{"compound": "Ga5N2P2As", "space_group": "Imm2, No. 44", "system": "under uniaxial strain of -2% in the [010] direction", "method": "rSCAN", "calculated bandgap [eV]": 0.61}
{"compound": "TiWPt2Al4", "space_group": "Pmm2, No. 25", "system": "ε_biax = -3% in the (001) plane", "method": "optB88-vdW", "calculated bandgap [eV]": 0.00}
{"compound": "PoSe2", "space_group": "R-3m, No. 166", "method": "TASK", "calculated bandgap [eV]": 0.89}
{"compound": "PtPdNi5", "space_group": "Imm2", "system": "on the lattice of CoPdNi5", "method": "r2SCAN meta-GGA", "calculated bandgap [eV]": 0.00}
{"compound": "HfZr3Se6Te2", "space_group": "P3m1, No. 156", "system": "at a pressure of 4.5 GPa", "method": "r2SCAN+rVV10", "calculated bandgap [eV]": 0.00}
{"compound": "PtSeO4", "space_group": "Cmcm", "system": "at 7.5 GPa", "method": "GW (G₀W₀@HSE06)", "calculated bandgap [eV]": 2.21}
{"compound": "SrAu3Ge", "space_group": "P4/nmm, No. 129", "method": "r2SCAN+rVV10+SOC", "calculated bandgap [eV]": 0.00}
{"compound": "Ag5PO4Te", "space_group": "P4/nmm, No. 129", "method": "HSEsol+SOC", "calculated bandgap [eV]": 1.36}
{"compound": "CaCr2S4", "space_group": "P2/m, No. 10", "system": "↑↑ spin arrangement", "method": "HSE06 hybrid DFT", "calculated bandgap [eV]": 1.84}
{"compound": "ZrPtSi", "space_group": "Pnma, No. 62", "system": "under uniaxial strain of -1% in the [001] direction", "method": "BEEF-vdW", "calculated bandgap [eV]": 0.00}
{"compound": "CsRbCa2Sb2", "space_group": "P4mm, No. 99", "method": "DD-r2SCANH", "calculated bandgap [eV]": 2.67}
{"compound": "HgI", "space_group": "I4/mmm, No. 139", "system": "ε_biax = -3% in the (001) plane", "experiment": "HgI (I4/mmm): band gap 2.37 eV (at 300 K, by optical absorption, on a single crystal)", "method": "evGW0@r2SCAN", "calculated bandgap [eV]": 2.67}
{"compound": "PdAgGa2", "space_group": "P4/mmm, No. 123", "method": "DFT-LDA", "calculated bandgap [eV]": 0.00}
{"compound": "Rb4ZrTiAs4", "space_group": "I222, No. 23", "method": "PBEsol+DMFT", "calculated bandgap [eV]": 0.53}
{"compound": "Ag2CuSbSe4", "space_group": "Amm2, No. 38", "method": "HSE06 hybrid DFT", "calculated bandgap [eV]": 0.00}
{"compound": "Ti3AlN2", "space_group": "P63/mmc, No. 194", "method": "HSE06 hybrid DFT", "calculated bandgap [eV]": 0.00}
{"compound": "Zn3HfSe2Br6", "space_group": "P21/c, No. 14", "method": "HSE06 hybrid DFT", "calculated bandgap [eV]": 3.24}
{"compound": "SrCo4P3", "space_group": "P4/mmm, No. 123", "method": "HSE06 hybrid DFT", "calculated bandgap [eV]": 0.00}
{"compound": "Hf2NbC2N", "space_group": "Imm2, No. 44", "method": "AM05", "calculated bandgap [eV]": 0.00}
{"compound": "Sr4Pt3P", "space_group": "Pmm2, No. 25", "method": "HSE06 hybrid DFT", "calculated bandgap [eV]": 0.00}
{"compound": "TaVW6", "space_group": "Cmmm, No. 65", "method": "TM", "calculated bandgap [eV]": 0.00}
{"compound": "La4Zn4Al3In", "space_group": "Pm, No. 6", "system": "under uniaxial strain of -2.25% in the [100] direction", "method": "rev-vdW-DF2", "calculated bandgap [eV]": 0.00}
{"compound": "InNaO", "space_group": "Pmmm, No. 47", "system": "at a pressure of 2.5 GPa", "method": "SCAN", "calculated bandgap [eV]": 0.00}
{"compound": "La8Cu2Ag", "space_group": "C2/m, No. 12", "system": "ε_biax = -2.4% in the (010) plane", "method": "MS-B86bl", "calculated bandgap [eV]": 0.00}
{"compound": "CuCo2Al3", "space_group": "I4/mmm", "system": "+6.75% shear strain between [100] and [001]", "method": "HISS", "calculated bandgap [eV]": 0.00}
{"compound": "GeGa4Se7", "space_group": "P-3m1, No. 164", "method": "AM05", "calculated bandgap [eV]": 0.00}
{"compound": "CuAl8", "space_group": "I4/mmm", "system": "on the lattice of NbAl8", "method": "DFT (PBEsol)", "calculated bandgap [eV]": 0.00}
{"compound": "C14H8Se2", "space_group": "P21/c, No. 14", "system": "with the lattice vectors of C14H8S2", "method": "evGW0@r2SCAN", "calculated bandgap [eV]": 4.11}
{"compound": "Au7Cu2In2", "space_group": "Immm, No. 71", "system": "ε_biax = -1.5% in the (001) plane", "method": "r2SCAN meta-GGA", "calculated bandgap [eV]": 0.00}
{"compound": "PbBF5", "space_group": "Pmn21, No. 31", "method": "rSCAN", "calculated bandgap [eV]": 5.80}
{"compound": "Ge8SiC7", "space_group": "P3m1, No. 156", "method": "LDA+SOC", "calculated bandgap [eV]": 0.00}
{"compound": "Ti5Cu3Co2", "space_group": "P3m1, No. 156", "method": "HSE06 hybrid DFT", "calculated bandgap [eV]": 0.00}